First-principles data

| compound | symmetry | case | theory | remark | result | measured |
|---|---|---|---|---|---|---|
| Mg2Sc2O5 | P63/mmc | - | LDA | doubtful: it includes the strain energy of another functional's geometry | formation enthalpy -3.39 eV per atom | - |
| Zn2GeSiN4 | I-42m | - | r²SCAN | - | V/N 10.7 Å³/atom | - |
| ZnAc2O4 | I4/mmm | +0.5% biaxial strain in the (001) plane | AK13 | - | electron effective mass 0.62 m₀ | - |
| W3Se3S2Te | Cm | under +6.75% shear between [100] and [010] | r²SCAN+rVV10 | - | lowest photon energy hν with α ≥ 10 μm⁻¹ 1.895 eV; 589 nm reflectivity 39.83 %; index of refraction n for 589 nm light 4.318; absorption index k at 589 nm 0.652; index of refraction n for 193 nm light 2.133; absorption index k at 193 nm 2.311 | - |
| Cr2W5 | C2/m | +2.4% biaxial strain parallel to (010) | rMS-RPBEl | - | calculated band gap 0.00 eV | - |
| CaCu5-type LaCo5 | - | - | GGA-PBEsol | - | density of electronic states g(E) within roughly 0.2 eV on either side of the Fermi level 1.589 states/eV per atom; spin polarisation of the electronic states near the Fermi level -79.04 %; highest spin moment of any atom 1.434 Bohr magnetons | ordered moment = 1.6 μB (for Co, 293 K, time-of-flight neutron powder diffraction) |
| velikite (Cu2HgSnS4) | - | - | WC | - | V/N 21.2 Å³/atom | - |
| SnGe2SSe5 | Cm | under biaxial strain of +2.4% in the (001) plane, other dimensions fixed | HSE06+D3 | - | calculated Eg (direct) 1.291 eV; E_strain 14.02 meV per atom; average in-plane stress (σxx + σyy)/2 (tensile > 0) 3.496 GPa | - |
| InGa2B3As6 | P3m1 | - | GGA-PBEsol | - | modulus of rigidity (Hill average) 43.80 GPa; polycrystalline Young's modulus (Hill) 112.4 GPa; second-order elastic constant C11 137.6 GPa; second-order elastic constant C12 56.16 GPa; second-order elastic constant C13 45.55 GPa; second-order elastic constant C33 220.6 GPa | - |
| ReTe2Cl12 | P-1 | -2.4% uniaxial strain along [001] | r²SCAN-L | - | highest spin moment of any atom 2.215 Bohr magnetons | - |
| W3TaS2Se4Te2 | P3m1 | - | LDA | - | density of electronic states g(E) within roughly 0.4 eV on either side of the Fermi level 0.271 states/eV per atom | - |
| CaAu4P2 | R-3m | - | PET-MAD-S 1.6 (machine-learned potential) | without LO-TO splitting | highest-frequency Γ mode without LO–TO splitting 224 cm⁻¹ | - |
| ZnO | I4/m | - | r²SCANh | - | calculated Eg (direct) 2.362 eV | ZnO (wurtzite, P63mc): band gap = 3.2 eV |
| B2Al3As4Sb | Imm2 | - | revPBE0 | - | calculated Eg (direct) 1.629 eV | - |
| RbIBr2 | R-3m | uniaxially strained by -1.2% along [0001] | CHGNet 0.3.0+D3(BJ) (machine-learned potential) | - | V/N 51.5 Å³/atom | - |
| ZrIr6Al | P4/mmm | uniaxially strained by -1% along [001] | WC | - | calculated band gap 0.00 eV | - |
| Cd2CrAl3O8 | R-3m | +1.12% shear strain between [11-20] and [0001] | PBEsol+DMFT | - | maximum long-time d-shell magnetic moment in the paramagnetic phase 2.969 Bohr magnetons; largest instantaneous d-shell magnetic moment 3.098 Bohr magnetons | - |
| Mg3Hg5S8 | R3m | pressure: 1 GPa | HSE | - | calculated Eg (direct) 1.323 eV | - |
| LaCu2As2 | P-3m1 | - | GGA-PBEsol | - | formation enthalpy -0.61 eV per atom | - |
| InAl5PSb5 | P3m1 | - | HSE | - | calculated Eg (direct) 0.395 eV | - |
| BaSrPb4O6 | Amm2 | - | SevenNet-l3i5 (machine-learned potential) | - | V/N 22.4 Å³/atom | - |
| In3Ga3PSb5 | Pm | - | r²SCAN | - | V/N 30.3 Å³/atom | - |
| Ca4Pd2Au | R-3m | - | PET-OMAD-S (machine-learned potential) | - | second-order elastic constant C44 24.29 GPa; Poisson's ratio (Hill) 0.317; aggregate compressional wave velocity VP 3.609 km s⁻¹; isotropic aggregate VS 1.869 km s⁻¹; elastic Debye temperature θD 214.5 K | - |
| La4Au3Zn | Pmm2 | - | GGA-PBEsol | - | elastic Debye temperature θD 132.9 K | - |
| IrGe2 | Fm-3m | - | BEEF-vdW | without LO-TO splitting | highest-frequency Γ mode without LO–TO splitting 169 cm⁻¹ | - |
| Ti5Ir6Al | Immm | - | r²SCAN+rVV10 | - | density of electronic states g(E) within roughly 0.4 eV on either side of the Fermi level 0.570 states/eV per atom | - |
| AlB2N2As | P3m1 | - | r²SCAN | - | cell parameter a 3.057 Å; lattice parameter c 7.461 Å; density ρ 4.168 g/cc; avg. NN distance rNN 1.773 Å | - |
| LaRhNiSnSb | P4/nmm | - | HSE | - | density of electronic states g(E) within roughly 0.2 eV on either side of the Fermi level 0.350 states/eV per atom | - |
| CoPt3Ti3Al | C222 | using the CoAg3Ti3Al cell parameters | GGA-PBEsol | - | density of electronic states g(E) within roughly 0.2 eV on either side of the Fermi level 0.767 states/eV per atom | - |
| Cs3NaTe4 | Immm | uniaxially strained by -0.8% along [001] | GGA-PBEsol | - | E_strain 0.243 meV per atom; stress along the uniaxial loading direction (positive for tension) -0.177 GPa | - |
| ZrNiGa | P-62m | - | SevenNet-l3i5 (machine-learned potential) | - | V/N 15.9 Å³/atom | - |
| ScSbS | P4/nmm | - | r²SCAN | - | V/N 21.8 Å³/atom | - |